Calculated properties

| formula | symmetry | system | functional | remark | result | lab value |
|---|---|---|---|---|---|---|
| B2 CsAu | - | - | AM05 | - | volume per atom 37.8 A^3/atom | volume = 38.60 Å³/atom (293 K, diffraction) |
| Zn8S7Se | P-4m2, No. 115 | Cd on the Zn site (site 2 of 4), Cd doping level: 6.25% | HISS | - | calculated width of the largest electronic gap close to EF 3.504 eV; calculated energy separation between the highest filled and lowest empty states 3.504 eV | - |
| CaIn2Bi | P4/mmm, No. 123 | neutral Ca-on-Bi antisite defect, pure-element reservoirs, 32-atom supercell | PET-OMat-S (machine-learned potential) | - | defect formation energy 0.66 eV | - |
| TlCdSbBr6 | P312, No. 149 | - | DFT (PBEsol) | - | Debye temperature from elastic constants 107.4 K | - |
| Sr5PtAg2 | C2/c, No. 15 | - | HISS | - | density of states N(E) averaged over approximately EF ± 0.4 eV 0.521 states/eV per atom | - |
| Ba2ZrCrO6 | I4/mmm | neutral O vacancy, 30-atom cell | DFT (PBEsol) | - | density of states N(E) averaged over approximately EF ± 0.4 eV 0.295 states/eV per atom; spin polarization near the Fermi level 99.50 %; net spin magnetisation per cell 8 μB; largest on-site spin moment 2.157 μB | - |
| Pd5InSb | P4/mmm, No. 123 | Co on the Pd site (12-fold site), site fraction 1/20 | PET-OMat-S (machine-learned potential) | - | substitutional energy 1.49 eV | - |
| CoNi2Sn4(001) slab | C2/m, No. 12 | 10.0 Å thick film | r2SCAN meta-GGA | - | average nearest-neighbor distance 2.527 angstrom; slab thickness between the outermost nuclei 7.959 angstrom; minimum nearest-neighbour distance 2.486 angstrom | - |
| HfV | Pm-3m | - | PET-OMat-S (machine-learned potential) | - | B0 103 GPa | - |
| La3Mn2Sb3O14 | R-3m, No. 166 | - | DFT (PBEsol) | - | largest on-site spin moment 4.218 μB | - |
| HfPd2Si2 | I4/mmm, No. 139 | neutral Si-on-Pd antisite defect, 25-atom supercell | r2SCAN meta-GGA | - | density of states N(E) averaged over approximately EF ± 0.4 eV 0.331 states/eV per atom | - |
| Pt3Si | C2/m | (110) surface, 13.6 Å film | PET-OMat-S (machine-learned potential) | - | surface energy 1.26 J m-2 | - |
| Ti6Al2O | - | (0001) film, about 9 Å thick (on the ordered crystal's own axes), with Zr for the outermost Ti | DFT (PBEsol) | doubtful | density of states N(E) averaged over approximately EF ± 0.2 eV 1.092 states/eV per atom; largest on-site spin moment 0.258 μB | - |
| RhIr2Te6 | C2/m, No. 12 | - | PET-MAD-S 1.6 (machine-learned potential) | - | B0 79 GPa | - |
| Zr3S2Se4 | - | Sb on the Se site (site 1 of 2) in a sheet, site fraction 1/12 | r2SCAN meta-GGA | doubtful | substitutional energy 2.86 eV | - |
| Ni4MnFe3 | I4/mmm, No. 139 | - | DFT (PBEsol) | - | B0 198 GPa | - |